| compound | space group | functional | remark | volume per atom [Å^3/atom] | experimental value |
|---|---|---|---|---|---|
| tetragonal Sr₃Sc₂O₆ | #139 | DFT-r2SCAN | - | 15.1 | - |
| orthorhombic Y₄AsBi₂Sb | #65 | PET-MAD-S 1.6 (machine-learned potential) | - | 29.3 | - |
| SrSiF6 | Fm-3m | PBEsol+D3 | - | 17.2 | - |
| bcc sulphur hexafluoride | - | rev-vdW-DF2 | doubtful: two programs disagree under rev-vdW-DF2 | 14.3 | SF6 (C2/m): volume = 12.64 Å³/atom (diffraction) |